First-principles data

1. CuAu-ordered CuInS2, +3% biaxial strain parallel to (110): PBEsol energy relative to the unstrained cell 7.869 meV/atom, mean in-plane stress, positive in tension 2.014 GPa
2. Ca2CdZnTe4 (space group I-4): mTASK hole mass (harmonic mean over directions) 1.209 m_e
3. lithium titanium ruthenium antimonide LiTiRuSb (space group No. 216): PET-OMat-S+D3(BJ) (machine-learned potential) volume 14.8 Å³/atom
4. ScAlN2 (space group R-3m), at 8 GPa: HSE06 calculated band gap 1.79 eV
5. nickel germanide NiGe (space group No. 141): PBEsol volume 12.6 Å³/atom [experimental value: NiGe (Pnma): volume 13.40 Å³/atom (diffraction)]
6. Cd2HgSSe2 (space group P3m1): LAK (remark: doubtful: it includes the strain energy of another functional's geometry) formation energy -0.58 eV/atom
7. Al4PAs3 (space group P3m1), on the lattice of Ga4PAs3: r2SCAN mean distance to the nearest neighbour 2.418 Å, mean distance from the Al site to its 4 nearest neighbours 2.431 Å
8. GeS2 (space group No. 33), at the lattice parameters of SiS2: PBEsol lowest optical phonon at the zone centre (negative if imaginary) 69.60 cm⁻¹, mean electronic relative permittivity 6.983, long-wavelength refractive index (mean over directions) 2.643 [experimental value: unstrained GeS2 (amorphous): refractive index 2.2 (at 589 nm)]
9. MoPt2-type VPt2 (space group No. 71), -1% biaxial strain parallel to (001): PBEsol (remark: without LO-TO splitting) highest zone-center phonon 247 cm-1
10. KGeSb (space group No. 160): SG4 hole mass (harmonic mean over directions) 0.257 m_e, shear modulus (Hill average) 18.43 GPa, Young's modulus (Hill average) 45.49 GPa, elastic constant C11 62.00 GPa, elastic constant C12 17.38 GPa
11. calcium nickel arsenide Ca2Ni3As (space group No. 166): HSE06 bulk modulus 92 GPa
12. Ca3SiO5 (space group No. 215), at the lattice parameters of Ca3GeO5: r2SCAN mean distance to the nearest neighbour 2.000 Å, mean distance from the Si site to its 4 nearest neighbours 1.638 Å
13. zirconium copper arsenide Zr2CuAs4 (space group No. 115): HSE06 (remark: doubtful: it includes the strain energy of another functional's geometry) formation energy -0.83 eV/atom
14. LiNbIrIn intermetallic (space group No. 216): BEEF-vdW volume 16.2 Å³/atom
15. yttrium rhodium silicide Y2RhSi2 (space group No. 127): PBEsol (remark: without LO-TO splitting) highest zone-center phonon 390 cm-1
16. CaZr2SeO8 (space group No. 65): LAK (remark: doubtful: it includes the strain energy of another functional's geometry) formation energy -2.61 eV/atom